{"compound": "barium metavanadate", "space_group": "Fd-3m", "method": "DFT (r2SCAN)", "net spin moment [μ_B/atom]": 0.00}
{"compound": "SrAuAs", "space_group": "P63/mmc", "method": "r²SCAN+rVV10", "net spin moment [μ_B/atom]": 0.00}
{"compound": "MgAl2S4", "space_group": "I-4", "method": "hybrid DFT (HSE06)", "calculated band-gap energy [eV]": 4.47, "experiment": "MgAl2S4 (Pnma): optical gap = 4.33 eV (at 13 K, by optical absorption, on a single crystal)"}
{"compound": "KInBr2", "space_group": "Fm-3m", "method": "r²SCAN+rVV10", "calculated band-gap energy [eV]": 2.96}
{"compound": "zinc cyanamide", "space_group": "Fdd2", "method": "hybrid DFT (HSE06)", "calculated band-gap energy [eV]": 5.07, "experiment": "ZnCN2 (I-42d): band gap = 4.32 eV (indirect gap)"}
{"compound": "Sn5Ba", "space_group": "P6/mmm", "method": "DFT (LDA)", "calculated band-gap energy [eV]": 0.00, "experiment": "band gap = 0 eV (hP6-Sn5Ba type, a metal, no gap)"}
{"compound": "gallium phosphide", "method": "hybrid DFT (HSE06)", "calculated band-gap energy [eV]": 2.26, "experiment": "band gap = 2.24 eV (p-type)"}
{"compound": "WCuO3F2", "space_group": "P2_1/m", "method": "a test of r²SCAN's magnetic order (no splitting calculated)", "HSE06 mean altermagnetic band splitting [eV]": 0.000}
{"compound": "CdCs4Se3", "space_group": "P-6", "method": "DFT (r2SCAN)", "net spin moment [μ_B/atom]": 0.00}
{"compound": "lead sulfide", "space_group": "Cmcm", "system": "start: r²SCAN", "method": "G0W0@r²SCAN", "minimum direct gap from r²SCAN-based G₀W₀ [eV]": 1.83, "Eg,dir − Eg (G0W0 on r2SCAN) [eV]": 0.06, "experiment": "PbS (rocksalt, Fm-3m): smallest direct gap = 0.41 eV (300 K, direct)"}
{"compound": "Mg2SnSiP4", "space_group": "Pm", "method": "r²SCANh", "net spin moment [μ_B/atom]": 0.00}
{"compound": "sodium hexafluoroscandate", "space_group": "P2_1/c", "method": "DFT (PBE)", "enthalpy of formation [eV per atom]": -3.25}
{"compound": "Na2PtH6", "space_group": "I4/mmm", "method": "DFT (r2SCAN)", "enthalpy of formation [eV per atom]": -0.37}
{"compound": "Ag2VO4", "space_group": "P-1", "method": "DFT (r2SCAN)", "enthalpy of formation [eV per atom]": -1.35}
{"compound": "MnEuSi", "space_group": "P4/nmm", "method": "DFT (r2SCAN)", "net spin moment [μ_B/atom]": 0.00}
{"compound": "orthorhombic barium carbonate", "space_group": "Pnma", "method": "DFT (PBE)", "enthalpy of formation [eV per atom]": -2.27, "experiment": "formation enthalpy = -290.8 kcal/mol (291 K, precipitated)"}